According to r2SCAN, Sr2Ca3O5 (R-3m) has a volume of 15.0 Å³ per atom.
According to r2SCAN+U, orthorhombic Rb₂CrCl₅·H₂O (No. 62) has a bulk modulus of 14 GPa.
At the r2SCAN level, the (010) facet of triclinic BaLa₃Y₂ScHfO₁₂ (No. 1) shows a surface energy of 1.17 J/m².
At the r2SCAN level, the (100) surface of W5Si3 (I4/mcm) shows a surface energy of 2.48 J/m².
At the r2SCAN+rVV10 level, monoclinic Bi₂GeSe₅ (No. 14) shows a density of 6.20 g/cm³, an energy above competing phases of 8 meV/atom and a cohesive energy of 3.21 eV/atom.
At the r2SCAN level, hexagonal Sc₃Co₃Ga₂Sn (No. 189) shows a density of 6.28 g/cm³, a cohesive energy of 4.32 eV/atom and a states at Fermi level of 0.42 per eV per atom.
According to r2SCAN+rVV10, monoclinic CuSnOF₇ (No. 7) has a largest atomic moment of 1.19 μB, a magnetisation of 0.00 T and a lead of parallel spins over the best other order of -42 meV per magnetic atom.
According to r2SCAN, hexagonal Pd₃InSi₄ (No. 191) has a formation energy of -0.10 eV per atom.
At the r2SCAN level, cubic Zr₄MnRuO (No. 216) shows a shear modulus of 73 GPa and a Young's modulus of 186 GPa.
According to r2SCAN+rVV10, monoclinic Y₂NiSnSe₆ (No. 14) has a largest atomic moment of 1.36 μB, a magnetisation of 0.00 T and a lead of parallel spins over the best other order of -15 meV per magnetic atom.
According to r2SCAN, CoB (R-3m) has a formation energy of 0.00 eV per atom.
According to HSE06+D3, rhombohedral BN (No. 160) has a calculated least direct gap of 9.53 eV, a density of 3.58 g/cm³ and an energy above competing phases of 15 meV/atom. Experiment gives BN (hexagonal (h-BN), P63/mmc) a smallest direct gap of 6.45 eV (film, doped, 300 K, photocurrent excitation spectroscopy). Experiment gives BN (phase not stated) a density of 2.25 g/cm³ (ceramic, 0 to 5% porosity).
At the r2SCAN level, melilite-type Y₂Be₂SiO₇ shows a formation energy of -3.45 eV per atom.
According to PBEsol, the (201) facet of tetragonal Ti₄MnAl₃ (No. 123) has a surface energy of 1.87 J/m².
At the PBEsol+DMFT at 600 K with a fixed double counting, paramagnetic level, orthorhombic Pd₉Pb (No. 65) (double counting: fixed, bands: pbesol, kelvin: 600) shows a paramagnet's gap by DMFT of 0.0 eV, a mass enhancement by DMFT of 1.20, an electronic heat capacity coefficient γ by DMFT, per formula unit of 34.2 mJ/(mol K²), a paramagnet's largest lasting local moment along one axis by DMFT of 0.10 μB and a largest instantaneous local moment along one axis by DMFT of 0.73 μB.
According to r2SCAN+U, rhombohedral BaNi(SeO₄)₂ (No. 148) (remark: the magnetic order is undecided) has a magnetic moment of 0.17 μB per atom.
According to r2SCAN, orthorhombic Co₃Pt (No. 25) has a volume of 12.1 Å³ per atom.
At the r2SCAN level, tetragonal Ba₂CuTiN₃ (No. 129) shows a volume of 17.6 Å³ per atom.
At the r2SCAN level, rhombohedral Na₆Cd₂O₂(O₂)₃ (No. 160) shows a shear modulus of 27 GPa and a Young's modulus of 71 GPa.
At the r2SCAN+U level, monoclinic Y₂FeMoO₆ (No. 14) shows a volume of 11.9 Å³ per atom.
According to PBEsol+DMFT at 600 K with J = 0.68 eV and a fixed double counting, paramagnetic, orthorhombic MnFeB₂ (No. 38) (j: 0.68, double counting: fixed, bands: pbesol, kelvin: 600) has a paramagnet's gap by DMFT of 0.0 eV, a mass enhancement by DMFT of 2.59, an electronic heat capacity coefficient γ by DMFT, per formula unit of 54.0 mJ/(mol K²), a paramagnet's largest lasting local moment along one axis by DMFT of 1.28 μB and a largest instantaneous local moment along one axis by DMFT of 2.23 μB.
According to r2SCAN+U, tetragonal ZrV₂O₄ (No. 91) has a shear modulus of 68 GPa and a Young's modulus of 176 GPa.
At the r2SCAN level, trigonal InB (No. 164) shows a formation energy of 0.07 eV per atom.
According to r2SCAN, orthorhombic Cs₄PtAu₂ (No. 62) has a volume of 42.5 Å³ per atom.